compound, space group, case, theory, remark, result, measured
CdI2-type magnesium chloride, -, -, LDA, -, atomic volume 20.8 Å³/atom, volume = 22.68 Å³/atom (diffraction)
NbRuCoAl(110) surface, No. 99, film thickness 6.5 Å, PBEsol, -, WF 4.64 eV, -
AgCuAl, No. 44, -, PET-MAD-S 1.6 (machine-learned potential), doubtful, atomic volume 14.3 Å³/atom, -
In2NAs(11-20) surface, No. 156, film thickness 7.7 Å, PBE+D3, doubtful: it includes the strain energy of another functional's geometry, surface energy γ 0.36 J/m^2, -
hexagonal-diamond Ge, P63/mmc, -, PET-MAD-S 1.6 (machine-learned potential), -, atomic volume 23.0 Å³/atom, "Ge (Fd-3m): volume = 22.64 Å³/atom (298 K, diffraction)"
InGa3Se4, No. 156, "neutral interstitial Se, supercell of 32 atoms", PBE+D3(BJ), -, calculated largest E_g near the Fermi energy 0.417 eV; calculated energy gap between occupied and unoccupied states 0.417 eV, -
ZrTiN2, No. 166, -, PBEsol, -, density of states within about 0.4 eV of the Fermi energy 0.402 states/eV per atom, -
ThCr2B6, Immm, "F substituting for B (site 2 of 2), 5.56% F", r2SCAN, -, lattice parameter a 3.107 Å; unit cell dimension b 6.658 Å; cell length c 8.443 Å; average distance from the dopant site to its 3 nearest neighbors 2.097 Å; atomic volume change ΔΩ/Ω_0 2.845 %, -
rock salt titanium carbide, No. 225, "Hf replacing Ti, 1 out of 16", PET-OMat-S (machine-learned potential), -, substitution energy E_sub 0.14 eV, -
MgSiO3, Pnma, "(001) surface, 9.7 Å film", HSE06@PBE, -, ionization potential (IP) 8.07 eV, -
Y2ScIn3N6, Pm, -, PET-MAD-S 1.6 (machine-learned potential), -, bulk elastic modulus 140 GPa, -
silver indium telluride, No. 160, -, PET-OMat-S (machine-learned potential), -, bulk elastic modulus 33 GPa, "AgInTe2 (chalcopyrite, I-42d): bulk modulus = 29.6 GPa"
AlInO3(11-20) surface, No. 161, film thickness 10.4 Å, PBE, -, surface energy γ 1.19 J/m^2, -
Sn2GeSiO8, Cmmm, "neutral Sn vacancy, 24-atom cell", PBE, "doubtful: the moment doesn't fit the electron count, so bands are partly filled on this k-mesh", total spin moment per cell 1.045 μ_B; maximum spin magnetic moment on a single atom 0.270 μ_B, -
Ge2BiSbTe2Se3, No. 8, -, LDA, -, atomic volume 27.2 Å³/atom, -
Mo2SSeTe2, P3m1, "Bi substituting for Te (site 1 of 2), 1 in 8", LDA, doubtful: it includes the strain energy of another functional's geometry, substitution energy E_sub 0.99 eV, -